Calculated properties

Q: What does MACE-MPA-0 (machine-learned potential) give for bridgmanite (MgSiO3)?
A: The shear modulus (Hill average) is 153.7 GPa, the Young's modulus (Hill average) is 378.8 GPa, the Poisson's ratio (Hill average) is 0.232, the longitudinal speed of sound in a polycrystal is 10.56 km/s, the transverse speed of sound in a polycrystal is 6.239 km/s and the elastic Debye temperature is 1011 K.
In the lab, it shows a shear modulus of 175 GPa (perovskite, 298 K), a Poisson's ratio of 0.2 (perovskite), a longitudinal speed of sound of 11.03 km/s (isotropic average of Brillouin elastic constants), a transverse speed of sound of 6.49 km/s (polycrystal, Brillouin scattering) and a Debye temperature of 1080 K (300 K, from elastic constants, from Brillouin sound velocities of Yeganeh-Haeri). In the lab, MgSiO3 (phase not stated) shows a Young's modulus of 90 GPa (ceramic).

Q: What does PET-MAD-S 1.6 (machine-learned potential) give for AlTa2W8 (C2/m)?
A: The shear modulus (Hill average) is 97.42 GPa, the Young's modulus (Hill average) is 252.6 GPa, the Poisson's ratio (Hill average) is 0.296, the longitudinal speed of sound in a polycrystal is 4.404 km/s, the transverse speed of sound in a polycrystal is 2.369 km/s and the elastic Debye temperature is 311.4 K.

Task: estimate the PET-OMat-S (machine-learned potential) result for tetragonal CrRu6Sn intermetallic (P4/mmm).
Answer: shear modulus (Hill average) 91.68 GPa, Young's modulus (Hill average) 243.3 GPa, elastic constant C11 328.4 GPa, elastic constant C12 189.9 GPa, elastic constant C13 193.0 GPa and elastic constant C33 301.3 GPa

Task: estimate the r2SCAN+rVV10 result for orthorhombic tin oxide (SnO) (Pnma) (in the unit cell of PbO).
Answer: shear modulus (Hill average) 16.54 GPa, Young's modulus (Hill average) 39.78 GPa and Poisson's ratio (Hill average) 0.203

Q: What does r2SCAN meta-GGA give for tetragonal Zn2SeO (P-4m2)?
A: The shear modulus (Hill average) is 34.14 GPa, the Young's modulus (Hill average) is 91.58 GPa, the elastic constant C11 is 164.2 GPa, the elastic constant C12 is 70.26 GPa and the elastic constant C13 is 79.20 GPa.

Q: What does PET-OMat-S (machine-learned potential) give for FeRh2In3 (P4/mmm) (remark: not the ground state)?
A: The shear modulus (Hill average) is 37.65 GPa, the Young's modulus (Hill average) is 101.9 GPa, the elastic constant C11 is 151.9 GPa, the elastic constant C12 is 107.4 GPa, the elastic constant C13 is 102.8 GPa and the elastic constant C33 is 123.3 GPa.

Task: estimate the r2SCAN+D3(BJ) result for triclinic C26H8I2F14N2O4 (P-1).
Answer: shear modulus (Hill average) 4.19 GPa, Young's modulus (Hill average) 11.14 GPa and Poisson's ratio (Hill average) 0.330

Task: estimate the r2SCAN+D3(BJ) result for fcc Ar (Fm-3m).
Answer: shear modulus (Hill average) 1.90 GPa, Young's modulus (Hill average) 4.75 GPa, elastic constant C11 4.67 GPa, elastic constant C12 2.42 GPa and elastic constant C44 2.70 GPa
When Ar (Fm-3m) is measured, the shear modulus is 1 GPa (solid, 76.8 K, Hill average of single-crystal elastic constants), the Young's modulus is 3.5 GPa (solid, 0 K), the C11 is 4.24 GPa (fcc, 10 K), the C12 is 1.37 GPa (solid, single crystal, 80 K) and the C44 is 1.17 GPa (single crystal, 82 K, Brillouin scattering).

Task: estimate the SevenNet-l3i5 (machine-learned potential) result for BaAl2Zr2O8 (P-3).
Answer: shear modulus (Hill average) 23.01 GPa, Young's modulus (Hill average) 61.49 GPa, elastic constant C11 103.0 GPa, elastic constant C12 50.57 GPa, elastic constant C13 43.65 GPa and elastic constant C33 85.85 GPa

Q: What does MACE-MPA-0 (machine-learned potential) give for tetragonal Co3Au3Sn2 intermetallic (P-4m2)?
A: The shear modulus (Hill average) is 30.13 GPa, the Young's modulus (Hill average) is 83.91 GPa, the Poisson's ratio (Hill average) is 0.392, the longitudinal speed of sound in a polycrystal is 3.624 km/s, the transverse speed of sound in a polycrystal is 1.525 km/s and the elastic Debye temperature is 203.3 K.

Task: estimate the PET-OMAD-S (machine-learned potential) result for Hf3TaSn2 (P-3m1).
Answer: shear modulus (Hill average) 37.77 GPa, Young's modulus (Hill average) 103.2 GPa, elastic constant C11 205.9 GPa, elastic constant C12 115.3 GPa, elastic constant C13 66.78 GPa and elastic constant C33 249.6 GPa

Task: estimate the PET-OMat-S (machine-learned potential) result for tetragonal AgCuCdSiSe4 (I-4).
Answer: shear modulus (Hill average) 19.81 GPa, Young's modulus (Hill average) 52.98 GPa, elastic constant C11 72.03 GPa, elastic constant C12 48.29 GPa, elastic constant C13 44.87 GPa and elastic constant C33 68.45 GPa